Calculated properties

Al2In2NP3 in Amm2, No. 38, under biaxial strain of -1.5% in the (001) plane | MACE-MPA-0+D3(BJ) (machine-learned potential) | volume 19 Å³/atom
Ti2Zn in P63/mmc | MACE-MPA-0 (machine-learned potential) | volume 16 Å³/atom
Ag2CdPbS2Se2 in Fmm2 | MS2 | density of states within about 0.2 eV of the Fermi level 0.090 states/eV per atom
Cl4K2Se in I4/mmm, No. 139 | PBE0 | lowest optical phonon at the zone centre (negative if imaginary) 55.18 cm⁻¹
MgTiZn2 in Fm-3m, No. 225 | HSE06 | calculated band gap 0.0 eV
IrNiRu2 in Pmm2, No. 25 | HSE06 | calculated band gap 0.0 eV
Ni3Si3Ti2Zr in P3m1, No. 156, under biaxial strain of +1.5% in the (0001) plane | r²SCAN | lowest optical phonon at the zone centre (negative if imaginary) 119.1 cm⁻¹
ordered MgS0.6Se0.4 in Cm, No. 8 | MACE-MPA-0 (machine-learned potential) | elastic Debye temperature 307.8 K
HNbTe2 in R3m, No. 160 | HSE06+D3(BJ) | calculated smallest direct gap 1.842 eV
YCuAl5 in P4/mmm | vdW-DF3-opt2 | calculated band gap 0.0 eV
RbLiSnCl6 in P312, +1.6% biaxial strain in the (0001) plane | OFR2 | volume 29 Å³/atom
InMgZn in F-43m, No. 216, constrained to the MgAuIn lattice | HSE06 | density of states within about 0.2 eV of the Fermi level 0.299 states/eV per atom | mean Fermi velocity 12.34 10⁵ m/s
FScSe in Cmcm, No. 63 | r²SCAN | mean electron mass 2.02 m_e
Cd2ZnSTe2 in I-4m2 | PBEsol | lowest optical phonon at the zone centre (negative if imaginary) 41.30 cm⁻¹ | mean lattice thermal conductivity at 300 K 6.976 W/(m K) | lattice thermal conductivity across the c axis at 300 K 7.788 W/(m K) | mean lattice thermal conductivity at 300 K with a single isotope of each element 7.157 W/(m K)
NbW2RuN4 in P3m1 | PET-MAD-S 1.6 (machine-learned potential) | shear modulus (Hill average) 121.9 GPa | Young's modulus (Hill average) 318.1 GPa | elastic constant C11 388.4 GPa | elastic constant C12 190.5 GPa | elastic constant C13 190.2 GPa | elastic constant C33 557.0 GPa
Ag2SiS3 in Cc, -3% uniaxial strain along [010], other dimensions held | PBEsol | energy relative to the unstrained cell 6.501 meV/atom | uniaxial stress, positive in tension -3.401 GPa
B4HfLu in Pmmm, No. 47 | PBEsol | bulk modulus 225 GPa
Sr2GaBiO6 in C2/m | r²SCAN | mean distance from the Ga site to its 4 nearest neighbours 1.988 Å
Sc4SnO2Se in P-6m2 | MACE-MPA-0 (machine-learned potential) | elastic constant C44 68.31 GPa | Poisson's ratio (Hill average) 0.252 | longitudinal speed of sound in a polycrystal 5.801 km/s | transverse speed of sound in a polycrystal 3.338 km/s | elastic Debye temperature 434.5 K
sodium thiophosphate (Na3PS4) in Pmn21, No. 31 | HSEsol | calculated band gap 3.9 eV; vs experiment: Na3PS4 (P-421c): band gap = 4.05 eV (powder, UV-vis diffuse reflectance)
As2In5P2Sb in R3m, No. 160 | SCAN+rVV10 | energy of formation -0.2 eV/atom
CuBS2 in I-42d, +0.5% uniaxial strain along [110] | HISS | calculated smallest direct gap 3.211 eV; vs experiment: CuBS2 (I-42d): optical gap = 3.61 eV (at an unstated temperature, by diffuse reflectance, on a powder)
zinc selenide (ZnSe) | HSE06 | volume 23 Å³/atom; vs experiment: volume = 22.76 Å³/atom (diffraction)
Mg2NiSc2 in Fmmm, No. 69 | r2SCAN+rVV10 (remark: doubtful: the k-mesh, or the interpolation on it, may be too coarse) | volume 20 Å³/atom